CGe₂Si₂Sn [I4̄m2, No. 119] ((001) biaxial strain, ε_∥ = +1.6%, ε_⊥ = 0) was studied in rev-vdW-DF2 (remark: doubtful), where its electronic density of states near the Fermi level (within about 0.2 eV) equals 0.296 states/eV per atom.
zinc-blende Si₀.₅Ge₀.₅ was studied in MS2 (remark: without LO-TO splitting), where its highest phonon wavenumber at q = 0 (without LO–TO splitting) equals 426 cm^-1. When Si0.5Ge0.5 (diamond-type random alloy, Fd-3m) is measured, the highest zone-centre phonon is 490 cm⁻¹ (film, 300 K, Raman scattering).
LuAlO3 [P63/mmc] was studied in DFT-PBE, where its ρ equals 7.275 g/cm^3, its nearest-neighbor distance averaged over all atoms equals 1.937 angstrom, its a equals 3.385 angstrom, its c-axis length equals 11.50 angstrom and its d_min(Al–any atom) equals 1.841 angstrom. Measurements on it find a = 3.614, c = 10.5 Å. Measurements on LuAlO3 (Pnma) find a density of 8.4 g/cm³ (298 K, Ce-activated).
Within HSE06@PBE, AsGa₃In₂N₄ [P1, No. 1] (+1.6% uniaxial strain parallel to [001]) is found to have a calculated energy gap of 1.11 eV.
BaMoP2O8 [C2/m] (-0.8% biaxial strain in the (001) plane) was studied in r2SCAN+rVV10 (remark: doubtful), where its electronic density of states near the Fermi level (within about 0.4 eV) equals 0.216 states/eV per atom and its spin polarisation in the vicinity of the Fermi level equals 100 %.
Within DFT-PBEsol, Cd2SeS [P-4m2] (-0.75% biaxial strain in the (001) plane) is found to have a lowest Γ-point phonon frequency excluding acoustic modes (imaginary reported as negative) of 47.63 cm^-1.
Within PBE+D3(BJ), ordered ReS₁.₂₅Se₀.₇₅ [P3m1, No. 156] is found to have a ρ of 9.004 g/cm^3, a nearest-neighbor distance averaged over all atoms of 2.440 angstrom, an a of 3.143 angstrom, a c-axis length of 24.62 angstrom and a mean distance d_avg of the 6 nearest atoms from the Re site of 2.450 angstrom.
Within DFT-PBEsol, spinel LiTi2O4 [Fd-3m] is found to have a V/N of 10.5 Å^3/atom. Experiment gives it a volume of 10.55 Å³/atom (diffraction).